Computed values

crystal; space group; system; theory; remark; calculated least direct gap [eV]; measured
1:2 ordered perovskite Ba3MgTa2O9; -; -; vdW-DF3-opt2; -; 3.52; -
YNiSb; F-43m; -; B3LYP; -; 1.81; -
orthorhombic In4Te3; Pnnm; -; B3LYP; it relaxed far from the starting structure; 1.12; band gap 0.46 eV
rock-salt LiCl; Fm-3m; -; hybrid DFT (HSE06); -; 7.76; band gap 9.4 eV
zinc-blende ZnS; F-43m; -; r2SCAN+D3; -; 2.77; band gap 3.7 eV (295 K, optical transmission)
orthorhombic Sr2SnSe5; P2_12_12; -; DFT (PBEsol); -; 0.94; -
BaZnOS; Cmcm; -; revPBE+D3; -; 2.51; -
monoclinic KSb; P2_1/c; cell and ions relaxed in r2SCAN+rVV10; DD-r2SCANH with spin-orbit coupling; -; 1.50; band gap 0.9 eV